Simulation summary

Task: estimate the PBEsol result for ZrSn$_2$PtTe$_8$ (C2/m).
Answer: computed E$_g$ 0.00 eV

Q: What does r2SCAN give for TiMo$_2$Al (Fm$\bar{3}$m)?
A: The computed E$_g$ is 0.00 eV.

Q: What does PET-MAD-S 1.6 (machine-learned potential) give for Ga$_7$P$_4$Sb$_3$ (Cm)?
A: The elastic Debye temperature θ$_D$ is 330.2 K.

Task: estimate the r2SCAN result for a 2D sheet of VReTe$_4$.
Answer: directional harmonic mean hole mass ⟨1/m$_h$*⟩⁻¹ 1.048 m₀

Task: estimate the MACE-MPA-0 (machine-learned potential) result for FeIr$_6$Co (P4/mmm) (remark: not the ground state; without LO-TO splitting).
Answer: highest phonon wavenumber at q = 0 (without LO–TO splitting) 211 1/cm

Q: What does PBE give for LaRu$_3$Si$_2$ (P6/mmm) (pressurized to 12 GPa)?
A: The lattice parameter along the a axis is 5.570 angstrom, the unit-cell parameter c is 3.540 angstrom, the theoretical density is 8.700 g/cc, the nearest-neighbor distance averaged over all atoms is 2.529 angstrom, the minimum first-shell coordination distance d$_{min}$ of Ru is 2.391 angstrom and the maximum distance from Ru to its first-shell neighbors is 2.391 angstrom.
Experimentally, LaRu3Si2 (P6/mmm) at ambient pressure has a = 5.676, c = 3.558 Å (powder XRD at room temperature).

Task: estimate the r2SCAN result for Ba$_2$InNbO$_6$ (P4/mmm) (remark: doubtful).
Answer: electron effective mass m* 0.48 m₀

Q: What does GFN1-xTB (tight binding) give for ordered In$_{0.5}$Ga$_{0.5}$N (P3m1) (uniaxial strain ∥ [11$\bar{2}$0]: -1%)?
A: The volume is 14.9 Å^3/atom.

Task: estimate the revPBE result for CuAl2-type Ta$_2$Ni (I4/mcm).
Answer: density of states within about 0.2 eV of the Fermi energy 0.975 states/eV per atom

Task: estimate the r2SCAN result for CuInOS (Pmm2).
Answer: density of states within about 0.2 eV of the Fermi energy 0.144 states/eV per atom

Q: What does PBE give for Na$_5$AgTe$_3$ (P$\bar{6}$2m) (remark: doubtful: it includes the strain energy of another functional's geometry)?
A: The formation energy per atom is -0.68 eV atom⁻¹.

Task: estimate the HSE06@PBE result for SnGe3Si2N8 (Imm2).
Answer: computed E$_g$ 3.45 eV

Q: What does PET-OMat-S (machine-learned potential) give for Co3PbN (Pm-3m)?
A: The volume is 12.2 Å^3/atom.

Q: What does PBE give for NbP (I4$_1$md) (uniaxial strain ∥ [001]: +3%)?
A: The lowest zone-center optical phonon frequency (negative if imaginary) is 176.0 1/cm.

Q: What does HSE06@PBE give for ordered ZnGeAs$_{0.5}$P$_{1.5}$ (C2) (pressurized to 4.5 GPa)?
A: The computed minimum direct band gap is 1.868 eV.

Task: estimate the PBEsol result for a 2D sheet of ordered TiSnTe$_{0.5}$S$_{1.5}$Se$_2$.
Answer: density of states within about 0.2 eV of the Fermi energy 0.225 states/eV per atom

Q: What does PBE0@PBE give for scheelite-type SiZrO$_4$ (pressurized to 3 GPa)?
A: The computed minimum direct band gap is 7.355 eV.

Q: What does LDA give for ordered MgTe$_{0.25}$Se$_{0.75}$ (R3m)?
A: The volume is 27.6 Å^3/atom.

Q: What does PBE give for Ti$_3$CoCGe$_2$ (Fd$\bar{3}$m)?
A: The formation energy per atom is -0.73 eV atom⁻¹.

Task: estimate the PBE+U result for Gd$_3$RuAu$_5$ (R$\bar{3}$).
Answer: lattice parameter along the a axis 8.532 angstrom and unit-cell parameter c 18.56 angstrom

Task: estimate the revPBE result for Sn$_2$PbSi$_5$ (Cmm2).
Answer: density of states within about 0.2 eV of the Fermi energy 0.068 states/eV per atom

Q: What does rev-vdW-DF2 give for ordered Sn$_{0.5}$Ge$_{0.5}$S$_{0.5}$Se$_{0.5}$ (Pm) (biaxial ε$_∥$ = -1%, (001) plane)?
A: The directional harmonic mean hole mass ⟨1/m$_h$*⟩⁻¹ is 0.440 m₀, the strain energy per atom is 1.498 meV per atom and the mean in-plane stress σ$_∥$ (positive = tensile) is -0.907 GPa.

Q: What does PBE give for KGdIr2Se6 (P4/mmm) (+2.4% biaxial strain in the (001) plane, other dimensions held)?
A: The density of states within about 0.2 eV of the Fermi energy is 0.806 states/eV per atom, the electron spin polarization in an energy window around E$_F$ is -1.91 % and the mean in-plane stress σ$_∥$ (positive = tensile) is 3.261 GPa.

Task: estimate the PBEsol result for B2 KI (biaxial ε$_∥$ = +2.4%, (110) plane).
Answer: theoretical density 3.541 g/cc, nearest-neighbor distance averaged over all atoms 3.645 angstrom, minimum first-shell coordination distance d$_{min}$ of I 3.645 angstrom, maximum distance from I to its first-shell neighbors 3.752 angstrom and relative change in the (110) interplanar spacing -2.018 %
Experimentally, unstrained KI (B1, Fm-3m) has a density of 3.13 g/cm³.